{"formula": "Ba2AlSi", "sg": "P2_1/m", "xc": "DFT (r2SCAN)", "bulk resistivity times mean free path along the axis where the product is largest [×10⁻¹⁶ Ω m²]": 176, "transport spin polarization [%]": 36}
{"formula": "CuScSe2", "sg": "P3m1", "xc": "r2SCAN shifted to the HSE06 gap", "ordinary refractive index at 589 nm": 3.66, "c-axis refractive index at 589 nm": 3.62}
{"formula": "L12 Pd3Cu", "xc": "DFT (r2SCAN)", "unscreened intraband plasma energy [eV]": 6.83, "position of the lowest plasmon resonance [eV]": 7.83, "plasmonic figure of merit −ε′/ε″ at 633 nm": 0.71, "solar absorptance of an opaque sample [%]": 27, "luminous transmittance of a 10 nm thick film [%]": 23, "average interband contribution to Im(ε) in the 800–2500 nm range": 36}
{"formula": "TlNpNbO6", "sg": "P-31c", "xc": "DFT (r2SCAN)", "effective density of states in the valence band at 300 K [cm⁻³]": 6.8e+19, "ΔE to next VB (same spin) [eV]": 0.09, "splitting between the highest spin-up and highest spin-down valence states [eV]": 0.29}
{"formula": "Bi2MnTe4", "sg": "R-3m", "xc": "r2SCAN+rVV10", "VBM-referenced center of mass of the occupied Te 5s partial DOS [eV]": -10.96, "Te 5p orbital occupancy per atom": 4.5, "VBM-referenced center of mass of the occupied Te 5p partial DOS [eV]": -2.55}
{"formula": "BaAg2GeSeS3", "sg": "P1", "xc": "r2SCAN+rVV10", "size of the Ge NMR quadrupolar coupling CQ [MHz]": 7.31, "highest ν_NQR(Ge) [MHz]": 1.16, "Vzz at the Se nucleus [×10²¹ V/m²]": 28.1, "η of the EFG at Se": 0.70}
{"formula": "Ba2Sr2CaTi5O15", "sg": "Pm", "xc": "DFT (r2SCAN)", "nearest-neighbour Ti–O distance [Å]": 1.81, "nearest-neighbour Ca–O distance [Å]": 2.47, "nearest-neighbour Sr–O distance [Å]": 2.66, "nearest-neighbour Ba–O distance [Å]": 2.75}
{"formula": "Ba4SbAsO", "sg": "I4mm", "xc": "r2SCAN + spin-orbit coupling", "spin splitting of the valence band [meV]": 0.00, "conduction-band spin splitting [meV]": 0.00}
{"formula": "Ca3BiTe4", "sg": "I4/mmm", "xc": "r2SCAN+rVV10", "unscreened intraband plasma energy [eV]": 4.27, "smallest principal value of unscreened ħω_p [eV]": 0.21, "position of the lowest plasmon resonance [eV]": 1.99, "transparency window width above the plasmon energy [eV]": 0.62, "solar absorptance of an opaque sample [%]": 50, "luminous transmittance of a 10 nm thick film [%]": 90}
{"formula": "Mg", "sg": "Im-3m", "xc": "DFT (r2SCAN)", "V/N [Å³ per atom]": 22.5, "lab value": "Mg (P63/mmc): volume = 23.24 Å³/atom (diffraction)"}
{"formula": "L12 Hf3Al", "xc": "DFT (r2SCAN)", "electronic density of states N(EF) with SO coupling [per eV per atom]": 0.86, "cohesive energy with SOC [eV/atom]": 5.66}
{"formula": "Cu3PdBr8", "sg": "C2/m", "xc": "r2SCAN+rVV10", "energy above the ground-state hull [meV/atom]": 9, "E_coh [eV/atom]": 2.80, "density ρ [g/cc]": 5.04}